Simulation summary

At the BEEF-vdW level, NdB$_{6}$ (Pm$\bar{3}$m) shows an elastic stiffness constant C$_{33}$ of 461 GPa, an elastic stiffness constant C$_{44}$ of 65.5 GPa and an elastic stiffness constant C$_{66}$ of 65.5 GPa. In the lab, NdB6 (Pm-3m) shows a C44 of 59 GPa (single crystal, 200 K, ultrasonic). According to r2SCAN+D3, La2Ti2O7 (P21) has an electronic contribution to the dielectric constant of 5.20. At the HSE06, corrected for spin-orbit coupling level, trirutile Ta$_{2}$NiO$_{6}$ shows a computed VBM–CBM gap of 4.4 eV. At the LAK level, Hg$_{3}$Se$_{2}$Br$_{2}$ (C2/m) shows a volume per atom of 32 Å3/atom. In experiments on it, the volume is 28.79 Å³/atom (diffraction). According to AM05, tetragonal Mn$_{2}$B (I4/mcm) has a magnetic moment of 0.0 μB per atom. At the DFT (PBE) level, 9R-BaRuO3 (R-3m) shows a Ru spin moment of 0.63 μB. According to revPBE+D3, cubic TiSrO$_{3}$ (Pm$\bar{3}$m) (remark: the highest polar mode's) has a long-wavelength transverse optical (TO) phonon frequency of 531 cm^-1. According to DD-RSH-CAM with spin-orbit coupling, vacancy-ordered double perovskite SnCs$_{2}$Br$_{6}$ (after r2SCAN+rVV10 structural relaxation) has a computed VBM–CBM gap of 3.7 eV.